First-principles data

r²SCAN+rVV10 gives a nanosheet of SnPt2S2Te3Se (uniaxial strain of -1.2% parallel to the shortest primitive vector) (remark: doubtful) an EA of 4.24 eV.

rigid-ion Morse (force field) predicts that BaSrTi2O6 (Cm) (-1.5% uniaxial strain along [010], other dimensions held) (remark: doubtful) has an energy relative to the unstrained structure of 2.158 meV per atom and a uniaxial stress σ (positive in tension) of -3.806 GPa.

PBE+D3(BJ) gives tetragonal CuI (under uniaxial strain of +2% in the [110] direction) a volume of 25.5 Å³ per atom. Measurements on unstrained CuI (F-43m) find a volume of 29.08 Å³/atom (diffraction).

r2SCAN meta-GGA gives Ag2Cu3NiSn2 intermetallic (R3m) a mean density of states in a window of roughly ±0.2 eV centred on E_F of 0.312 states/eV per atom.